Calculated properties

* KOsO4 (space group I41/a): r2SCAN mean atomic volume 17.0 Å^3/atom
* MgMo2O7 (magnesium dimolybdate) (space group P21/c): HSE06 mean atomic volume 16.2 Å^3/atom; vs experiment: volume = 15.68 Å³/atom (diffraction)
* YPd3Ga2 (space group P6/mmm): r2SCAN mean atomic volume 17.5 Å^3/atom
* Hf8Nb24C31F (space group Pm-3m), no spin: r2SCAN mean atomic volume 11.6 Å^3/atom
* HgGa2O4 (space group Fd-3m): r2SCAN mean atomic volume 11.7 Å^3/atom
* Cu16MnFe8Si7Se32 (space group C2): r2SCAN mean atomic volume 21.1 Å^3/atom
* Er6Ni12Al18N (space group Cmmm), no spin: r2SCAN mean atomic volume 15.1 Å^3/atom
* LaSc7In8Se16 (space group C2/m): r2SCAN mean atomic volume 26.4 Å^3/atom